Computed values

At the DFT-HSE06 level, MgTiZnGa (Pmmm) shows a calculated band gap of 0.0 eV.
At the HSE12s level, NdHI2 (P63/mmc) (in the unit cell of LaHI2) (remark: doubtful) shows a calculated band gap of 3.5 eV.
At the DFT-HSE06 level, TiIrCu (Cmcm) (at 5 GPa) shows a calculated band gap of 0.0 eV.
At the HISS level, SnB2TiSe6 (R-3) shows a calculated band gap of 1.2 eV.
At the DFT-PBEsol level, Cd2HgZnS4 (R3m) shows a calculated band gap of 0.5 eV.
According to DFT-r2SCAN, ZnAl2GeN4 (I-42m) has a calculated band gap of 3.4 eV.
At the DFT-HSE06 level, beta-Ga2O3 (C2/m) (under biaxial strain of -1.5% in the (010) plane) shows a calculated band gap of 4.3 eV. When unstrained Ga2O3 (β, C2/m) is measured, the band gap is 4.7 eV.
At the DFT-r2SCAN level, half-Heusler TiPtGe (F-43m) (+2% uniaxial strain along [111], other dimensions held) shows a calculated band gap of 1.0 eV.
According to PBEsol+DMFT, CoPdNi4 (P3m1) (-1.2% uniaxial strain parallel to [11-20]) has a calculated band gap of 0.0 eV.
According to HSE12s, AgSc4Zr (P4/mmm) has a calculated band gap of 0.0 eV.
At the DFT-HSE06 level, Cu2CrS4 (P-42m) (under biaxial strain of -1% in the (001) plane) shows a calculated band gap of 1.1 eV.
According to DFT (LDA), Hf3S3Se2Te (P3m1) (under biaxial strain of +1.5% in the (0001) plane) has a calculated band gap of 0.0 eV.
According to WC, Nb2W3C2N3 (P-6m2) has a calculated band gap of 0.0 eV.
At the DFT (LDA) level, ScCu3 (P63/mmc) shows a calculated band gap of 0.0 eV.
At the GW (G0W0 from r2SCAN) level, SiC (P-6m2) (-3% uniaxial strain along [0001], other dimensions held) shows a calculated band gap of 2.5 eV. When unstrained SiC (hexagonal, P63mc) is measured, the band gap is 2.86 eV (single crystal).
At the HSEsol+SOC level, SrIn4Bi2 (C2/m) (in the unit cell of BaIn4Bi2) shows a calculated band gap of 0.0 eV.
At the DFT-HSE06 level, stishovite (SiO2) (P42/mnm) shows a calculated band gap of 7.6 eV. Experiment gives SiO2 (P42/mnm) an optical gap of 8.75 eV (single crystal, 290 K, optical absorption threshold).
According to DFT-HSE06, MgPb2SnS4 (P2/m) has a calculated band gap of 0.2 eV.
According to LDA+SOC, Ta3Nb2Zn (P4/mmm) has a calculated band gap of 0.0 eV.
At the B1WC level, NaLiSrSiO4 (I-4) (-3% biaxial strain in the (001) plane, other dimensions held) shows a calculated band gap of 6.6 eV.
According to DFT-HSE06, GdScO2 (R-3m) (on the lattice of LuScO2) has a calculated band gap of 0.0 eV.
According to PBEsol+D3, GaAl2P2As (Imm2) has a calculated band gap of 1.4 eV.
According to DFT-PBEsol, Sr3MgCo2O6 (C2) (remark: not the ground state; doubtful: the gap is so narrow that the bands may be crossed or inverted) has a calculated band gap of 0.1 eV.
According to HISS+SOC, Au2HgSiS4 (I-42m) has a calculated band gap of 1.1 eV.
According to HSE12s, TaTiRu10 (Imm2) has a calculated band gap of 0.0 eV.
According to DFT-HSE06, ordered PtS0.5Se0.5 (P-4m2) has a calculated band gap of 1.4 eV.
At the TM level, Rh2Co3Ni (C2/m) (-1% uniaxial strain along [001]) shows a calculated band gap of 0.0 eV.
At the HISS level, Al6P2As3Sb (P-4m2) shows a calculated band gap of 1.8 eV.
At the optB86b-vdW level, CuGa2PSe2 (I-4m2) shows a calculated band gap of 0.2 eV.
At the LDA (VWN)+SOC level, KMgBi (P4/nmm) (under 4 GPa) shows a calculated band gap of 0.2 eV. Measurements on KMgBi (P4/nmm) at ambient pressure find a band gap of 0.02 eV (single crystal, 5.2 K, scanning tunnelling spectroscopy).
According to PBEsol+SOC, anti-ThCr2Si2-type Gd2BiO2 has a calculated band gap of 0.0 eV.
At the DFT (LDA) level, TaSnSi2CGe3 (Cm) shows a calculated band gap of 0.0 eV.